DFT results

Compound & Symmetry & System & Theory & Remark & Result & expt. \\
\hline
rutile-type silicon dioxide & - & - & GW (G0W0@PBE) & - & theoretical lowest direct bandgap 7.535 eV & optical gap 8.75 eV (single crystal, 290 K, optical absorption threshold) \\
CsTiCl3 & P63/mmc & - & PW91 & doubtful & largest atomic spin magnetic moment 0.807 μB & - \\
ordered Mg₀.₅Zn₀.₅I₂ & No. 10 & - & HSE06@PBE & - & theoretical lowest direct bandgap 3.260 eV & - \\
Hf₃GeO₈ & No. 10 & external pressure of 3 GPa & LAK & - & atomic volume 11.7 A^3/atom & - \\
B₄P₂AsSb & No. 25 & - & r2SCAN & - & lattice parameter a 3.368 angstrom; b lattice parameter 6.745 angstrom; cell parameter along the c axis 4.794 angstrom; volumetric mass density 4.603 g/cm³; average distance from each atom to its closest neighbor 2.031 angstrom; minimum first-shell distance around P 1.992 angstrom & - \\
Li₂FeNiO₄ & No. 119 & under biaxial strain of +0.8% in the (110) plane & PBEsol & - & density of states within about 0.2 eV of the Fermi energy 0.594 states/eV per atom; spin polarisation near the Fermi level -46.46 %; largest atomic spin magnetic moment 2.823 μB; elastic strain energy 0.511 meV/atom; mean biaxial stress (tension positive) 1.947 GPa & - \\
Ge₃HfF₁₀ & No. 47 & lattice fixed to that of Sn₃HfF₁₀ & HSE06@PBE & - & theoretical lowest direct bandgap 4.519 eV & - \\
ordered Si₀.₅Ge₀.₅ & No. 11 & - & PBE & - & atomic volume 22.1 A^3/atom & - \\